First-principles data

crystal, space group, case, observed, method, remark, result
monoclinic La3BiO6, P2_1/m, reaction: cathode_Li, -, "the RPA on a reaction (on r2SCAN's orbitals, with some energies from r2SCAN)", from its rivals, RPA-calculated mean Li half-cell voltage on discharge to 1.5 V 1.88 V
hexagonal Laves phase WBe2(10-11), -, -, -, DFT (r2SCAN), -, surface energy 3.65 J/m^2
CdBeSi2N4, I-4, -, -, DFT (r2SCAN), -, V/N 10.1 Å³ per atom
triclinic Cu6CrO8, P-1, -, -, DFT (r2SCAN), -, mass density 6.00 g/cm3; energy above the lowest-energy combination of other phases 86 meV per atom; cohesive energy 4.27 eV/atom
monoclinic CaLaMgSbO6, Pc, no spin, -, DFT (r2SCAN), -, formation enthalpy -2.87 eV/atom
LiCuF2, R-3m, -, -, DFT (r2SCAN), -, energy of the chalcopyrite polymorph relative to this structure 190 meV per atom
tetragonal GeMoO4, I4_1md, -, -, r2SCAN0, -, V/N 10.2 Å³ per atom
orthorhombic CuAsS, Pbcn, -, CuAsS (Pnma): volume 19.37 Å³/atom (diffraction), DFT (r2SCAN), -, V/N 19.2 Å³ per atom
hexagonal ScTaN2(10-10), P6_3/mmc, -, -, DFT (r2SCAN), -, work function φ 3.36 eV
Cd4ZnSe5, Cmc21, -, -, HSE06+D3, -, computed minimum direct energy gap 1.78 eV; computed fundamental gap including spin–orbit effects 1.65 eV; mass density 5.70 g/cm3; energy above the lowest-energy combination of other phases 5 meV per atom
monoclinic Sm3Co2Ge4, C2/m, -, -, DFT (r2SCAN), -, K_0 92 GPa
monoclinic TiTe3, P2_1/m, -, -, optB86b-vdW, -, formation enthalpy -0.51 eV/atom
rock-salt TiN, Fm-3m, -, -, linear response in r2SCAN, -, r2SCAN electron-phonon coupling strength 0.75
orthorhombic CaMoO3, Pnma, -, -, r2SCAN+U, -, maximum on-site magnetic moment 1.02 Bohr magnetons; J_s 0.00 T; min(E_non-FM) − E_FM -62 meV per magnetic atom
NbSi, Pnma, (211) surface, -, DFT (r2SCAN), -, work function φ 4.18 eV
tetragonal CuZn2GaTe4, I-4, -, -, DFT (r2SCAN), -, computed minimum direct energy gap 0.94 eV
Al4V2O9, P-3c1, -, -, r2SCAN+U+rVV10, -, net spin moment 0.00 μ_B/atom
orthorhombic Sr2SnS4, Ama2, -, -, the RPA on the bulk modulus (on r2SCAN's orbitals), -, bulk modulus in the random-phase approximation 36.4 GPa
ilmenite-type AgSbO3, -, -, -, the RPA on formation and cohesion (on r2SCAN's orbitals), -, RPA cohesive energy 3.71 eV/atom; formation energy E_f at the RPA level -1.14 eV/atom
orthorhombic La3GaO6, Cmc2_1, -, -, DFT (r2SCAN), -, mass density 6.12 g/cm3; energy above the lowest-energy combination of other phases -6 meV per atom; cohesive energy 6.51 eV/atom
orthorhombic Nd11Cu4In9(100), Cmmm, -, -, DFT (r2SCAN), -, work function φ 3.51 eV
antiperovskite MgCo3C(100), -, -, -, DFT (r2SCAN), -, surface energy 2.07 J/m^2
rhombohedral Pr2Mn2Co15, R-3m, -, -, DFT (r2SCAN), 4f levels left out, computed electronic band gap 0.00 eV
Sr4SeS3, C2/m, -, -, DFT (r2SCAN), -, V/N 28.4 Å³ per atom
rhombohedral KNa2YBr6, R3, -, -, r2SCAN+rVV10, -, computed electronic band gap 5.00 eV
orthorhombic K2S3, Cmc2_1, -, -, "diffusion Monte Carlo on cohesion (with LDA's fixed nodes, against r2SCAN)", -, DMC correction to the cohesive energy -0.02 eV/atom
VMnFe4Si2, R-3m, -, -, DFT (r2SCAN), -, net spin moment 0.50 μ_B/atom
orthorhombic PbCrO(BO3), Pnma, -, -, hybrid DFT (HSE06), -, computed minimum direct energy gap 3.62 eV; mass density 6.45 g/cm3; energy above the lowest-energy combination of other phases -24 meV per atom
gasparite-(La) (LaAsO4), -, (011) surface plane, -, DFT (r2SCAN), -, ionization potential 7.40 eV
hexagonal Zn2Mn3O8(10-13), P6_3mc, -, -, r2SCAN+U, perhaps lowered by a distortion, surface energy 1.27 J/m^2
MnFe7, I4/mmm, (112) surface, -, DFT (r2SCAN), -, surface energy 2.38 J/m^2
Hg2CdSe2S, Cmc21, -, -, r2SCAN+rVV10, -, V/N 27.6 Å³ per atom